Simulation summary

Calculations on Rh2ZnIn (P4/mmm) (+1% biaxial strain in the (110) plane) with HISS yield an average volume per atom of 14.8 Å^3/atom.
Calculations on InN (indium mononitride) (F-43m) (biaxially strained by -0.8% in the (001) plane) with hybrid DFT (HSE06) yield a calculated direct band gap of 0.538 eV. Experimentally, unstrained InN (zincblende, F-43m) has a band gap of 0.61 eV (direct).
With HLE17, we obtain for ordered Hf0.5Ti0.5RuO4 (Cmm2) (lattice fixed to that of HfZr2TiO8) an electronic DOS in a window of about ±0.4 eV centered on the Fermi energy of 0.535 states/eV per atom.
With mBEEF, we obtain for MgIn2ZrN4 (I-42m) an average volume per atom of 14.9 Å^3/atom.
With PET-OMat-S (machine-learned potential), we obtain for MoTiSi2C4 (P3m1) (at p = 12 GPa) an average volume per atom of 11.2 Å^3/atom.
With rVV10, we obtain for PdS6F2 (C2/m) a calculated energy band gap of 0.96 eV.
Calculations on ordered Mg0.4Cd0.6Se (I-4m2) (biaxially strained by +1% in the (001) plane) with DFT (PBEsol) yield an average volume per atom of 27.4 Å^3/atom.
With PET-OMat-S (machine-learned potential), we obtain for In3Sc4N7 (R-3m) (remark: without LO-TO splitting) a highest phonon wavenumber at q = 0 (without LO–TO splitting) of 612 cm-1.
With DFT (r2SCAN), we obtain for Mg5STe4 (I-4m2) an average volume per atom of 31.1 Å^3/atom.
With GW (G0W0 from r²SCAN), we obtain for AgSrI2Br (C2) a calculated direct band gap of 4.619 eV.
With PET-OMAD-S (machine-learned potential), we obtain for Zn3V2Nb (C2/m) an average volume per atom of 13.9 Å^3/atom.
With TM, we obtain for Ni3Ca2As (R-3m) an electronic DOS in a window of about ±0.2 eV centered on the Fermi energy of 0.556 states/eV per atom.
With BEEF-vdW, we obtain for Al5P3Sb2 (I-4m2) an average volume per atom of 24.3 Å^3/atom.
Calculations on NaCaLaBr6 (P3) (-1.5% biaxial strain in the (11-20) plane) with SCAN0 yield a calculated energy band gap of 6.00 eV.
Calculations on ZnMo4C2P (P-6m2) with MACE-MPA-0 (machine-learned potential) yield a Hill shear modulus of 94.68 GPa, an aggregate Young's modulus Y (VRH) of 246.5 GPa, an elastic modulus C11 of 353.8 GPa, an elastic modulus C12 of 151.8 GPa, an elastic modulus C13 of 162.7 GPa and an elastic modulus C33 of 236.4 GPa.
Calculations on NaScTi2O6 (R3) with DFT (PBEsol) yield a Hill shear modulus of 67.21 GPa, an aggregate Young's modulus Y (VRH) of 175.2 GPa, an elastic modulus C11 of 295.1 GPa, an elastic modulus C12 of 130.3 GPa, an elastic modulus C13 of 78.86 GPa and an elastic modulus C33 of 208.0 GPa.
Calculations on CuTiZr (P4/mmm) with EAM (force field) (remark: doubtful: it relaxed to a cell whose proportions differ from the given one's by over 8%) yield a Hill shear modulus of 39.62 GPa, an aggregate Young's modulus Y (VRH) of 105.9 GPa, an elastic modulus C11 of 123.8 GPa, an elastic modulus C12 of 93.98 GPa, an elastic modulus C13 of 97.90 GPa and an elastic modulus C33 of 147.9 GPa.
With DFT (r2SCAN), we obtain for Sc6Bi2SbS3 (C2/m) (remark: without LO-TO splitting) a highest phonon wavenumber at q = 0 (without LO–TO splitting) of 296 cm-1.
Calculations on Ag5In (P4/mmm) with OFR2 yield an electronic DOS in a window of about ±0.2 eV centered on the Fermi energy of 0.286 states/eV per atom.
Calculations on SnSr3Li4GeN6 (Cm) with DFT (LDA) yield an E_f of -0.95 eV per atom.
With RPA@r²SCAN, we obtain for Ca2TeI2 (R-3m) an E_f of -1.97 eV per atom.
Calculations on K2LiScI2Br4 (I4/m) (+1.5% biaxial strain in the (110) plane) with hybrid DFT (HSE06) yield a calculated energy band gap of 4.14 eV.
Calculations on ordered Ta0.75Nb0.25Pd2 (C2/m) with hybrid DFT (HSE06) yield a calculated energy band gap of 0.00 eV.
Calculations on HgBe4S5 (I-4m2) (-2% uniaxial strain along [110]) with DFT (PBEsol) yield a softest optical mode frequency at q = 0 (negative if unstable) of 30.94 cm-1, a direction-averaged optical dielectric constant of 6.276 and an isotropically averaged refractive index n(λ → ∞) of 2.505.
With DFT (r2SCAN), we obtain for ZnTl2La3 (P-3m1) a theoretical density of 8.179 g/cc, a mean nearest-neighbour distance of 3.340 Å, a unit-cell parameter a of 5.538 Å, a lattice constant c of 6.809 Å, an average distance between Tl and its 8 nearest neighbours of 3.401 Å and an average distance between Zn and its 8 nearest neighbours of 3.386 Å.
With DFT (r2SCAN), we obtain for MoTiZr (I4mm) a theoretical density of 7.071 g/cc, a mean nearest-neighbour distance of 2.752 Å, a unit-cell parameter a of 3.308 Å, a lattice constant c of 10.09 Å and an average distance from the Ti site to its 13 nearest neighbors of 3.028 Å.
Calculations on VW2Si6 (C222) with DFT (r2SCAN) yield an electronic DOS in a window of about ±0.2 eV centered on the Fermi energy of 0.261 states/eV per atom.
Calculations on Al3Pd2Co (P-3m1) with vdW-DF2 yield an electronic DOS in a window of about ±0.4 eV centered on the Fermi energy of 0.585 states/eV per atom and an energy relative to the composition-weighted average of PdAl and CoAl in their Pm-3m forms of 72.14 meV per atom.
With hybrid DFT (HSE06), we obtain for InCuPd2 (I4/mmm) an electronic DOS in a window of about ±0.2 eV centered on the Fermi energy of 0.205 states/eV per atom and an average band velocity magnitude at E_F of 12.44 10⁵ m/s.
With DFT (PBEsol), we obtain for NbWVC3 (Imm2) an average volume per atom of 10.0 Å^3/atom.
With r²SCAN0, we obtain for wurtzite zinc telluride (P63mc) (+0.75% uniaxial deformation along [11-20]) a calculated energy band gap of 3.20 eV. Measurements on ZnTe (P63mc) find a band gap of 2.3 eV (nanostructure, micro-photoluminescence of single nanowires at room temperature).
With MACE-MPA-0 (machine-learned potential), we obtain for Nb3W2C5 (P-6m2) an average volume per atom of 11.1 Å^3/atom.